RbSrCl3 (space group Pnma, no. 62) / r²SCAN+rVV10 / ΔH_f: -2.68 eV atom⁻¹
CaTe2 (space group Pa-3, no. 205) / r²SCAN / ΔH_f: -1.21 eV atom⁻¹
SrMgMn2Ge2 (space group P4/nmm, no. 129) / a study of an altermagnet's splitting in HSE06 (with r²SCAN's k-mesh correction) (remark: from a coarse k-mesh) / average altermagnetic spin splitting (HSE06): 0.101 eV
InAlSnCl6 (space group Pna21, no. 33) / r²SCAN / cell volume per atom: 30.5 A^3/atom
Mn3Ni2Cu4Al3 (space group P-3m1) / r²SCAN / largest local moment: 3.70 μ_B / saturation magnetization: 0.93 T / magnitude of the spin polarisation P at the Fermi energy: 21 % / energy advantage of parallel spin alignment over the best alternative arrangement: 40 meV per magnetic atom
Rb2AuAs (space group Cmcm, no. 63) / GGA-PBE / cell volume per atom: 34.5 A^3/atom
NaSrBiF6 (space group P3) / r²SCAN / calculated electronic band gap: 5.55 eV
Zr2Ir (space group I4/mcm) / r²SCAN / cell volume per atom: 20.4 A^3/atom
Tl5BiO4 (space group P1, no. 1) / r²SCAN / ΔH_f: -0.77 eV atom⁻¹
Cs2CaSnBr6 (space group Fm-3m, no. 225) / r²SCAN+rVV10 / total magnetic moment per atom: 0.00 μB per atom
LaTiSbO6 (space group C2, no. 5) / r²SCAN / cell volume per atom: 13.4 A^3/atom
LiSeCN (space group Pnma, no. 62) / r²SCAN / calculated electronic band gap: 3.32 eV
CeCoCu (space group Cmcm, no. 63) / r²SCAN / cell volume per atom: 16.4 A^3/atom
MnF4 (manganese(IV) fluoride) (space group Fdd2, no. 43) / r²SCAN+rVV10 / ΔH_f: -2.61 eV atom⁻¹; vs experimental value: MnF4 (phase not stated): formation enthalpy = -1108 kJ/mol, or -2.297 eV/atom (298 K)
MoKrI3 (space group P63/mmc) / HSE06+D3 / calculated smallest direct gap: 2.67 eV / mass density: 5.07 g/cc
CuMn2Ge2O6(OH)4 (space group P21/c, no. 14) / r²SCAN / cell volume per atom: 8.8 A^3/atom
Pd9In (space group I4/mmm, no. 139) / GGA-PBE / calculated electronic band gap: 0.00 eV
CoB (space group R-3m) / r²SCAN / cell volume per atom: 8.3 A^3/atom; vs experimental value: CoB (Pnma): volume = 7.86 Å³/atom (diffraction)
alpha-sodium manganese(III) oxide (space group C2/m, no. 12) / GGA-PBE / largest local moment: 3.06 μ_B / saturation magnetization: 0.00 T / energy advantage of parallel spin alignment over the best alternative arrangement: -116 meV per magnetic atom; vs experimental value: ordered moment = 2.92 μB (for Mn)
CaCu3V4O12 (space group Im-3, no. 204), double counting: following, kelvin: 600 / PBEsol+DMFT at 600 K, paramagnetic / E_g (DMFT, paramagnetic): 0.0 eV / DMFT mass enhancement: 3.3 / DMFT electronic specific heat coefficient per formula unit: 117.6 mJ/(mol K²) / largest persistent on-site moment along one axis in the paramagnetic DMFT solution: 0.6 μ_B / largest equal-time local moment ⟨m_z²⟩^(1/2) from dynamical mean-field theory (DMFT): 1.61 μ_B
Lu3ZrRh4 (space group Im-3m, no. 229) / GGA-PBE / shear modulus G: 32 GPa / Young's modulus (Y): 90 GPa
Li5Be2N3 (space group P-1, no. 2) / r²SCAN / total magnetic moment per atom: 0.00 μB per atom
BaCa(CO3)2 (barium calcium carbonate) (space group P-6c2, no. 188) / r²SCAN / cell volume per atom: 14.4 A^3/atom; vs experimental value: BaCa(CO3)2 (P21): volume = 13.45 Å³/atom (diffraction)
CaMnO2 (space group Fd-3m) / HSE06 / calculated smallest direct gap: 4.26 eV
RbInSn2Te6 (space group P-31m, no. 162) / r²SCAN+rVV10 / ΔH_f: -0.38 eV atom⁻¹
Ba2RhNbO6 (space group P4/mmm, no. 123) / r²SCAN / mass density: 7.04 g/cc / formation energy ΔE_cp relative to the most competing phases: 54 meV/atom / cohesive energy (E_coh): 5.93 eV atom⁻¹
NaAgHgCl5 (space group Cc, no. 9) / r²SCAN+rVV10 / cell volume per atom: 25.2 A^3/atom
Ba2AuN (space group P-3m1, no. 164) / r²SCAN+rVV10 / mass density: 7.38 g/cc / formation energy ΔE_cp relative to the most competing phases: 36 meV/atom / cohesive energy (E_coh): 3.95 eV atom⁻¹
Cu2ZnTcO6 (space group P1) / r²SCAN / largest local moment: 0.57 μ_B / saturation magnetization: 0.11 T / magnitude of the spin polarisation P at the Fermi energy: 100 %
La3CuSnS7 (space group P63, no. 173) / r²SCAN / mass density: 4.82 g/cc / formation energy ΔE_cp relative to the most competing phases: -38 meV/atom / cohesive energy (E_coh): 5.09 eV atom⁻¹; vs experimental value: density = 4.922 g/cm³ (hexagonal, calculated from X-ray cell)
RbCuO (space group Cmcm, no. 63) / HSE06 / ΔH_f: -0.98 eV atom⁻¹
HgSc2F8 (space group C2/m) / r²SCAN / total magnetic moment per atom: 0.00 μB per atom